First-principles data

At the PET-OMat-S (machine-learned potential) level, HfGeN2 [R3m] (remark: doubtful: it relaxed to a cell whose proportions differ from the given one's by over 8%; without LO-TO splitting) shows a top zone-centre optical mode of 575 cm-1.
At the r2SCAN meta-GGA level, alpha-Ta2C [P-3m1] (at 3 GPa) shows a resistivity ρ at 300 K of 13.5 μΩ cm. When Ta2C (P-3m1) at ambient pressure is measured, the resistivity is 49 μΩ cm (293 K).
At the PET-OMAD-S (machine-learned potential) level, InAl3As4 [R3m] shows a volume per atom of 24.2 Å3/atom.
According to SCAN, wurtzite CdS [P63mc] has a volume per atom of 25.3 Å3/atom. Measurements on CdS (P63mc) find a volume of 25.12 Å³/atom (diffraction).
According to DFT (PBEsol), TaMo2CN2 [P-6m2] has a minimum optical phonon frequency ω_min at the Γ point (imaginary modes negative) of 141.2 cm-1, a phonon-induced electrical resistivity parallel to the basal plane at 300 K of 15.36 μΩ cm, a phonon-limited resistivity along the c axis at 300 K of 13.82 μΩ cm, an electron-phonon mass enhancement parameter λ of 0.292 and a conduction-electron mean free path at 300 K of 9.953 nm.
At the GFN1-xTB (tight binding) level, AlAs (3 GPa) shows a volume per atom of 20.9 Å3/atom. Measurements on AlAs (F-43m) at ambient pressure find a volume of 22.67 Å³/atom (diffraction).
At the PET-OMAD-S (machine-learned potential) level, fluorite-type SrF2 (6 GPa) shows a bulk modulus B of 98 GPa. As measured, SrF2 (fluorite, Fm-3m) at ambient pressure has a bulk modulus of 69.87 GPa (300 K, adiabatic, ultrasonic pulse).
According to DFT-LDA, ZrHfN2 [R-3m] (on the lattice of ZrTiN2) has a mean density of states in a window of roughly ±0.2 eV centred on EF of 0.274 states/eV per atom and a ⟨vF⟩ of 9.890 10⁵ m/s.